At the LDA level, B1 CaS shows a bulk modulus of 68 GPa. Measurements on CaS (Fm-3m) find a bulk modulus of 64 GPa (high-pressure equation of state).
At the GGA-PBEsol level, HfNbB4 [Pmmm] shows a bulk modulus of 284 GPa.
At the GGA-PBEsol level, HgMgSeTe [Pmm2, No. 25] shows a bulk modulus of 43 GPa.
According to GGA-PBEsol, matlockite-type SrFCl [P4/nmm, No. 129] has a bulk modulus of 54 GPa. As measured, it has a bulk modulus of 53.7 GPa.
At the GGA-PBE level, rock-salt NaF [Fm-3m] shows a bulk modulus of 45 GPa. Experimentally, it has a bulk modulus of 46.5 GPa (ultrasonic).
At the r²SCAN level, YTiSn [P4/nmm, No. 129] shows a bulk modulus of 81 GPa.
According to GGA-PBEsol, CaGaSnH [P3m1, No. 156] has a bulk modulus of 47 GPa.
According to GGA-PBEsol, K₂Te [Fm3̄m, No. 225] has a bulk modulus of 15 GPa.